First-principles data

2H-aluminium phosphide
functional: r2SCAN+D4
mean atomic volume: 20.4 Å3/atom

Li9P2N in R-3m
functional: optB88-vdW
remark: doubtful: it includes the strain energy of another functional's geometry
E_mix (ref. Li3N and Li3P, both P6/mmm): 38.00 meV per atom

orthorhombic germanium monosulfide, sheet, layer number N = 1
functional: rVV10
valence band maximum below the vacuum level: 5.12 eV
lab value: GeS (orthorhombic (GeS-type, Pnma)): ionisation energy 5.7 eV (photoemission)

Hf2TiNbN4 in Pmn21, Na substituting for Hf (site 2 of 2), 25% Na
functional: LDA
electronic density of states near the Fermi level (within about 0.4 eV): 0.279 states/eV per atom

beta-cristobalite SiO2 in I-42d, (110) surface, 8.8 Å film
functional: MACE-MPA-0 (machine-learned potential)
surface energy: 1.89 J/m2
lab value: SiO2 (amorphous): mean surface energy 0.259 J/m² (296 K, surface enthalpy, dried precipitated silica gel, heat of solution calorimetry)

rhombohedral Zr3NbC4 in R-3m
functional: SevenNet-0 (machine-learned potential)
E_f: -0.80 eV atom⁻¹

tetragonal NbNiAl2(1 0 0) in I-4m2, 5.7 Å thick
functional: PBE
electronic density of states near the Fermi level (within about 0.2 eV): 0.728 states/eV per atom

orthorhombic In3AsSb2(1 0 0) in Imm2, 4.6 Å thick
functional: PBE
average nearest-neighbor distance ⟨dNN⟩: 2.707 angstrom
separation of the film's two opposite outermost atomic planes: 3.099 angstrom
shortest interatomic distance: 2.631 angstrom

Cd2In3GaS8 in C2
functional: r2SCAN+D3(BJ)
remark: doubtful: it includes the strain energy of another functional's geometry
E_mix (ref. CdIn2S4 and CdGa2S4, both Ama2): 2.969 meV per atom

monoclinic ordered NbAs1.5P0.5(0 1 0) in Cm, 5.0 Å thick
functional: rev-vdW-DF2
vacuum work function: 4.49 eV

orthorhombic BaSeO4 (barium selenate) in Pnma, (1 0 0) face, 9.2 Å thick
functional: LAK
remark: doubtful: it includes the strain energy of another functional's geometry
surface energy: 0.62 J/m2

trigonal GaSb (gallium antimonide) in P3m1, substitutional Pb on the Ga site, 1 in every 18 substituted
functional: PBE+D3
remark: doubtful: it includes the strain energy of another functional's geometry
ΔE_sub: 0.88 eV